{"formula": "BaSrBiVO6", "sg": "R3", "xc": "LC-ωPBE", "cell volume per atom [Å3/atom]": 15}
{"formula": "Au3Ge (gold germanide)", "sg": "#221", "xc": "DFT (PBEsol)", "direction-averaged Drude plasma frequency [eV]": 6.269, "orientationally averaged ρλ figure of merit [10⁻¹⁶ Ω m²]": 11.88, "VRH Poisson's ratio": 0.472, "longitudinal wave velocity of the polycrystalline aggregate [km s⁻¹]": 3.039, "v_t (polycrystal) [km s⁻¹]": 0.703, "Debye temperature derived from elastic moduli [K]": 92.38}
{"formula": "Ir2Cu2Ni", "sg": "R-3m", "xc": "optPBE-vdW", "magnetic moment [Bohr magnetons per atom]": 0.0}
{"formula": "CaNi3Al2", "sg": "P6/mmm", "case": "at 8 GPa", "xc": "DFT (PBEsol)", "cell volume per atom [Å3/atom]": 14}
{"formula": "Ga3Al2N2Sb3", "sg": "#119", "xc": "DFT (PBEsol)", "DOS near E_F (about ±0.2 eV) [states/eV per atom]": 0.377}
{"formula": "Li2SnS3 (lithium tin sulfide)", "sg": "#44", "xc": "DFT (r2SCAN)", "lattice parameter along the a axis [Å]": 3.910, "unit cell dimension b [Å]": 11.94, "lattice constant c [Å]": 5.664, "crystallographic density D_x [g/cm3]": 2.873, "mean NN distance [Å]": 2.387, "observed": "Li2SnS3 (monoclinic, C2/c): density = 3.507 g/cm³ (X-ray density)"}
{"formula": "SrCaO2 (strontium calcium oxide)", "sg": "#141", "case": "+1.5% strain applied along the [110] axis", "xc": "DFT (PBEsol)", "lowest zone-center optical phonon frequency (negative if imaginary) [1/cm]": 137.7, "average high-frequency dielectric constant": 3.866, "directionally averaged long-wavelength refractive index": 1.966}
{"formula": "Li2Ba2ZrSe5 (lithium barium zirconium selenide)", "sg": "#12", "xc": "DFT (PBEsol)", "incompressibility [GPa]": 38}
{"formula": "B1 BaTe", "case": "(001) in-plane biaxial strain of +0.75%", "xc": "hybrid DFT (HSE06)", "computed VBM–CBM gap [eV]": 2.4}
{"formula": "ZnCrO4 (zinc chromium oxide)", "sg": "#13", "xc": "PET-OMAD-S (machine-learned potential)", "cell volume per atom [Å3/atom]": 10}
{"formula": "L12 Fe3Ge", "case": "(001) in-plane biaxial strain of -1.6%", "xc": "DFT (PBEsol)", "magnetic moment [Bohr magnetons per atom]": 1.5, "observed": "unstrained Fe3Ge (Pm-3m): net moment = 1.65 μB/atom (by magnetisation measurements)"}
{"formula": "VRh", "sg": "Pm-3m", "case": "on the lattice of VCo", "xc": "hybrid DFT (HSE06)", "DOS near E_F (about ±0.2 eV) [states/eV per atom]": 0.662, "spin polarization near the Fermi level [%]": 72.85, "highest spin moment of any atom [μB]": 1.639}
{"formula": "ZrTiZn4", "sg": "F-43m", "case": "+1.5% biaxial strain in the (001) plane", "xc": "DFT (r2SCAN)", "cell volume per atom [Å3/atom]": 16}
{"formula": "BaCu2InS4 (barium copper indium sulfide)", "sg": "#121", "xc": "DFT (PBEsol)", "E_f [eV/atom]": -0.8}
{"formula": "2H-VSe2", "xc": "DFT (LDA)", "DOS near E_F (about ±0.2 eV) [states/eV per atom]": 0.822, "spin polarization near the Fermi level [%]": -16.78, "highest spin moment of any atom [μB]": 0.431}
{"formula": "GaBP2", "sg": "#160", "xc": "DFT (PBEsol)", "elastic stiffness c33 [GPa]": 282.2, "elastic stiffness c44 [GPa]": 73.28, "VRH Poisson's ratio": 0.209, "Vickers hardness predicted by an empirical model [GPa]": 12.17, "longitudinal wave velocity of the polycrystalline aggregate [km s⁻¹]": 7.608, "v_t (polycrystal) [km s⁻¹]": 4.612}